DFT results

Crystal & Symmetry & experiment & Method & Average volume per atom [Å^3/atom] \\
\hline
SrTiO$_3$ & R$\bar{3}$, No. 148 & SrTiO3 (Pm-3m): volume 11.91 Å³/atom (diffraction) & vdW-DF-cx & 13 \\
Cd$_4$HgSeTe$_4$ & R3m, No. 160 & - & DFT (r2SCAN) & 34 \\
Zr$_2$TaVN$_4$ & P3m1, No. 156 & - & MACE-MPA-0 (machine-learned potential) & 11 \\
BaCa2SeO6 & R-3 & - & hybrid DFT (HSE06) & 14 \\